Crystal & Symmetry & System & Method & Remark & Result & measured \\
\hline
rhombohedral Sc$_2$In$_2$AlN$_5$ (scandium indium aluminum nitride) & R3m & - & r2SCAN+D3(BJ) & - & hole mass (harmonic mean over directions) 0.573 m_e & - \\
cubic Li-Sc-Au-Ga compound LiScAuGa & F$\bar{4}$3m & - & SCAN0 & - & calculated smallest direct gap 2.316 eV & - \\
HfGa2Al & I4/mmm & - & r2SCAN+SOC & - & formation energy -0.38 eV/atom & - \\
trigonal Al$_6$N$_5$As & P31m & - & r²SCAN & without LO-TO splitting & highest zone-center phonon frequency 725 cm-1 & - \\
downeyite (SeO$_2$) & - & +0.75% shear, axes [110] and [001] & HSE06+D3(BJ) & - & lowest optical phonon at the zone centre (negative if imaginary) 45.40 cm⁻¹ & - \\
monoclinic Sr$_2$SnI$_6$ (strontium tin iodide) & C2/m & (001) in-plane biaxial strain of +1.5% & HSE06+D3(BJ) & - & volume 42.6 Å³/atom & - \\
BaCa2I4Br2 & C2 & - & r²SCAN & - & mean distance from Br to its 3 nearest neighbours 3.017 Å; mean distance from I to its 3 nearest neighbours 3.250 Å & - \\
monoclinic Cs$_2$Rb$_4$OTe$_2$ & C2/m & - & GGA-PBEsol & - & transverse speed of sound in a polycrystal 1.406 km/s; elastic Debye temperature 138.9 K & - \\
CaAuSb & Amm2 & - & AM05 & - & volume 25.4 Å³/atom & CaAuSb (P63/mmc): volume = 23.85 Å³/atom (diffraction) \\
rhombohedral SbAsP$_6$ & R3 & - & GGA-PBEsol & doubtful & mean electronic relative permittivity 28.21; long-wavelength refractive index (mean over directions) 5.312 & - \\
TaMo3 & Fm-3m & - & WC & - & density of states within about 0.2 eV of the Fermi level 0.494 states/eV per atom; mean Fermi velocity 6.860 10⁵ m/s & - \\
triclinic Y$_2$AlInI$_8$ (yttrium aluminum indium iodide) & P$\bar{1}$ & - & r2SCAN+SOC & - & hole mass (harmonic mean over directions) 0.420 m_e & - \\